Simulation summary

Al-Cu compound AlCu (space group P6̄m2) | DFT-PBEsol | average volume per atom: 13.3 Å3/atom; vs observed: AlCu (C2/m): volume 14.03 Å³/atom (diffraction)
MoTiS₂Te₂ (space group P3m1) | PBE+D3(BJ) | average volume per atom: 21.1 Å3/atom